According to DFT (PBE), ordered Sc<sub>0.5</sub>In<sub>0.5</sub>N (P-4m2) has a volume of 15.3 Å^3/atom.
At the DFT (PBEsol) level, ordered InGa<sub>0.5</sub>Al<sub>0.5</sub>O<sub>3</sub> (Cm) shows a volume of 11.6 Å^3/atom.
According to PBE+D3(BJ), ordered Hf<sub>0.5</sub>Zr<sub>0.5</sub>SSe (Cm) (+1.5% uniaxial strain along [001]) has a volume of 23.2 Å^3/atom.
According to MACE-MPA-0 (machine-learned potential), D022-TiGa<sub>3</sub> has a volume of 15.6 Å^3/atom. In experiments on it, the volume is 15.75 Å³/atom (diffraction).
According to PBE+D4, In<sub>3</sub>Cu<sub>5</sub>O<sub>4</sub> (C2/m) has a volume of 16.8 Å^3/atom.
According to DFT (PBEsol), SrTiO<sub>3</sub> (strontium titanate) (P4mm) has a volume of 11.8 Å^3/atom. In the lab, SrTiO3 (Pm-3m) shows a volume of 11.91 Å³/atom (diffraction).
At the DFT (PBE) level, Sc4AlN5 (I4/mmm) (at 2.5 GPa) shows a volume of 10.8 Å^3/atom.
At the MACE-MPA-0 (machine-learned potential) level, Fe<sub>5</sub>Co<sub>3</sub>Pt<sub>2</sub> (P4/mmm) shows a volume of 12.7 Å^3/atom.